rhombohedral As2TeSe2 (R-3m)
functional: hybrid DFT (HSE06)
calculated band gap: 0.59 eV
measured: As2TeSe2 (amorphous): optical gap 1.01 eV (optical absorption edge)

Rb6Mn3Br14 (P3)
functional: hybrid DFT (HSE06)
calculated band gap: 0.62 eV

Na2AgIrF8 (P2/m)
functional: hybrid DFT (HSE06)
calculated band gap: 1.76 eV

rhombohedral Na2AgAcCl6 (R3)
functional: r2SCAN+rVV10
calculated band gap: 4.12 eV

triclinic C20H15N2OP (P-1)
functional: hybrid DFT (HSE06)
calculated band gap: 3.81 eV

orthorhombic LaRhAs2 (Cmcm)
functional: hybrid DFT (HSE06)
calculated band gap: 0.00 eV

tetragonal MnTl2SiPo4 (I-42m)
functional: r2SCAN+rVV10
calculated band gap: 0.44 eV

hexagonal Na5AgAs2 (P63/mmc)
functional: hybrid DFT (HSE06)
calculated band gap: 0.90 eV

monoclinic Ba3Ti20O40 (C2/m)
functional: hybrid DFT (HSE06)
calculated band gap: 1.29 eV

tetragonal BaSmFe2O5 (P4/mmm)
functional: r2SCAN+U
remark: 4f levels left out
calculated band gap: 0.97 eV

monoclinic Cs3As2S4 (C2/c)
functional: r2SCAN+rVV10
calculated band gap: 0.00 eV

tetragonal CPO2NF2 (I-4)
functional: r2SCAN+rVV10
calculated band gap: 6.60 eV

trigonal CeMn(PO4)2 (P-3m1)
functional: hybrid DFT (HSE06)
calculated band gap: 1.11 eV

C9H14CdN3NaO10 (P-1)
functional: hybrid DFT (HSE06)
calculated band gap: 6.28 eV

orthorhombic chromium nitride (Immm)
functional: hybrid DFT (HSE06)
calculated band gap: 1.47 eV

monoclinic Y4GaTe3 (P2/c)
functional: hybrid DFT (HSE06)
calculated band gap: 0.00 eV

triclinic Li4AlCr3O8 (P-1)
functional: hybrid DFT (HSE06)
calculated band gap: 5.15 eV

orthorhombic RbMg3CdSb3 (Pmm2)
functional: r2SCAN+rVV10
calculated band gap: 1.01 eV

UFeGa5 (P4/mmm)
functional: DFT (r2SCAN)
calculated band gap: 0.00 eV
measured: band gap 0 eV (a metal, no gap)

Rb2TiOs3O12 (C2)
functional: hybrid DFT (HSE06)
calculated band gap: 0.87 eV

monoclinic Cs2Rb3IO6 (C2/m)
functional: hybrid DFT (HSE06)
calculated band gap: 3.38 eV

tetragonal Rb2CeS2Cl2 (I4/mmm)
functional: r2SCAN+rVV10
calculated band gap: 0.71 eV

rhombohedral Li4Er3TmS8 (R-3m)
functional: hybrid DFT (HSE06)
remark: 4f levels left out
calculated band gap: 2.93 eV

tetragonal Y2Pt4CuSb3 (P-4m2)
functional: DFT (r2SCAN)
calculated band gap: 0.00 eV